{"compound": "Sr2SiO4", "space_group": "I4/mmm, tetragonal", "system": "in the Ca2SiO4 lattice", "method": "DFT (PBEsol)", "static relative permittivity": 11.2}
{"compound": "KRb3Cl4F4", "space_group": "Amm2, orthorhombic", "method": "r2SCAN meta-GGA", "static relative permittivity": 7.7}
{"compound": "rhombohedral CdSnO3", "system": "under uniaxial strain of +1.5% in the [11-20] direction", "method": "DFT (PBEsol)", "remark": "doubtful", "static relative permittivity": 13.0}
{"compound": "ZnS", "space_group": "P3m1", "system": "+0.8% biaxial strain in the (0001) plane", "measured": "unstrained ZnS (F-43m): static permittivity 8.9 (300 K, oscillator fit to infrared reflectivity)", "method": "DFT (PBEsol)", "static relative permittivity": 9.0}
{"compound": "CdThF6", "space_group": "Fm-3m, cubic", "system": "in the CaThF6 lattice", "method": "DFT (PBEsol)", "static relative permittivity": 5.6}
{"compound": "NaAlMo2O8", "space_group": "P-3m1, trigonal", "method": "DFT (PBEsol)", "static relative permittivity": 8.5}
{"compound": "chalcopyrite MgSiAs2", "system": "under +1.8% shear between [001] and [100]", "method": "DFT (PBEsol)", "remark": "doubtful", "static relative permittivity": 12.6}
{"compound": "Al4ZrTiO10", "space_group": "Amm2, orthorhombic", "method": "DFT (PBEsol)", "static relative permittivity": 18.5}
{"compound": "NaBeP", "space_group": "P4/nmm, tetragonal", "method": "DFT (PBEsol)", "static relative permittivity": 12.7}
{"compound": "pyrochlore Lu2Ti2O7", "space_group": "Fd-3m", "system": "at 6 GPa", "method": "DFT (PBEsol)", "static relative permittivity": 288.0}
{"compound": "post-perovskite MgGeO3", "space_group": "Cmcm, orthorhombic", "system": "under biaxial strain of -1% in the (010) plane", "measured": "unstrained MgGeO3 (Pbca): static permittivity 6.8 (polycrystal, microwave dielectric measurement)", "method": "r2SCAN meta-GGA", "static relative permittivity": 17.9}
{"compound": "NaAg2BiCl6", "space_group": "R3, rhombohedral", "method": "DFT (PBEsol)", "static relative permittivity": 11.2}